According to r2SCAN, ordered Al0.75In0.25As (P-43m, cubic) (at 6 GPa) has a volume of 22 Å³/atom. At the PBEsol level, SnHf2 (P63/mmc, hexagonal) shows a volume of 21 Å³/atom. According to r2SCAN, KNi2Se2 (I4/mmm) (at 8 GPa) has a volume of 18 Å³/atom. Experiment gives KNi2Se2 (I4/mmm) at ambient pressure a volume of 20.49 Å³/atom (300 K, diffraction). According to PBEsol, defect stannite In2ZnSe4 has a volume of 27 Å³/atom. Measurements on In2ZnSe4 (I-4) find a volume of 26.60 Å³/atom (diffraction). At the OFR2 level, InCu4Sc (F-43m, cubic) (+0.8% uniaxial strain along [001]) shows a volume of 14 Å³/atom. At the PBEsol level, PtSO4 (I-4, tetragonal) shows a volume of 12 Å³/atom. According to PBEsol, Al2B3N5 (R3m, rhombohedral) (at 10 GPa) has a volume of 7 Å³/atom. According to CHGNet 0.3.0 (machine-learned potential), AuCuBa2 (P63/mmc, hexagonal) has a volume of 38 Å³/atom. According to vdW-DF3-opt1, ordered Ba0.5Ca2.5GaO (I4/mmm, tetragonal) has a volume of 22 Å³/atom. At the PET-MAD-S 1.6 (machine-learned potential) level, ordered Sn0.125Si0.875 (P-4m2, tetragonal) (+0.5% biaxial strain in the (001) plane) shows a volume of 22 Å³/atom. At the PBEsol level, GaNaSi (P4/nmm, tetragonal) shows a volume of 21 Å³/atom. At the LDA level, Ca3Se2Te (P-3m1, trigonal) (at 3 GPa) shows a volume of 25 Å³/atom. According to r2SCAN, BiPO4 (Cmcm, orthorhombic) (at 2 GPa) has a volume of 13 Å³/atom. Experimentally, BiPO4 (P21/m) at ambient pressure has a volume of 13.44 Å³/atom (diffraction). At the MS-B86bl level, ordered Ti2In0.5Ga0.5 (C2/m, monoclinic) shows a volume of 17 Å³/atom. At the vdW-DF3-opt2 level, GaSb (at 3 GPa) shows a volume of 27 Å³/atom. At the HISS level, Ir2BaBP (I4mm, tetragonal) shows a volume of 18 Å³/atom. At the HSE03 level, ZnRh2Pt (Cmmm, orthorhombic) shows a volume of 14 Å³/atom. According to r2SCAN, ordered CaTiSn0.5Si0.5O5 (C2, monoclinic) (+2.25% biaxial strain in the (010) plane) has a volume of 13 Å³/atom. At the PBEsol level, MoNbTi3Si3 (P4mm, tetragonal) shows a volume of 15 Å³/atom. According to LDA, 2H-SnS2 (-1.5% biaxial strain in the (0001) plane) has a volume of 21 Å³/atom. According to PET-OMAD-S (machine-learned potential), ordered KNa0.5Li0.5ZnS2 (C222, orthorhombic) has a volume of 21 Å³/atom. According to rVV10, PdPtSe4 (P21/c, monoclinic) (+3% biaxial strain in the (001) plane) has a volume of 23 Å³/atom. At the MACE-MPA-0 (machine-learned potential) level, WMo2Cr (F-43m) (-1.5% biaxial strain in the (001) plane) shows a volume of 15 Å³/atom. According to PBEsol, RuAl (P42/mmc) has a volume of 14 Å³/atom. Experiment gives RuAl (Pm-3m) a volume of 13.39 Å³/atom (diffraction). According to HISS, Sn4Cu (Ccce, orthorhombic) has a volume of 24 Å³/atom. According to r²SCAN+rVV10, YSi2 (P6/mmm) (+3.6% uniaxial strain along [1-100]) has a volume of 19 Å³/atom. In the lab, unstrained YSi2 (P6/mmm) shows a volume of 17.53 Å³/atom (diffraction). At the r2SCAN level, Ca2Zn2O2SeTe (P3m1) shows a volume of 20 Å³/atom. At the MS2 level, antiperovskite AlSc3C (Pm-3m, cubic) shows a volume of 18 Å³/atom. At the r2SCAN level, ordered Sn0.5Ge0.25Si0.25 (R3m, rhombohedral) (-1.5% biaxial strain in the (0001) plane) shows a volume of 27 Å³/atom. According to TM, CoB (Pnma) has a volume of 8 Å³/atom. Experiment gives it a volume of 7.86 Å³/atom (diffraction). According to PET-OMat-S (machine-learned potential), CaRh2GaSi (I4mm) (at 5 GPa) has a volume of 17 Å³/atom. According to PET-OMat-S (machine-learned potential), NaYS2 (I41/amd) has a volume of 22 Å³/atom. In the lab, NaYS2 (R-3m) shows a volume of 22.49 Å³/atom (302 K, diffraction).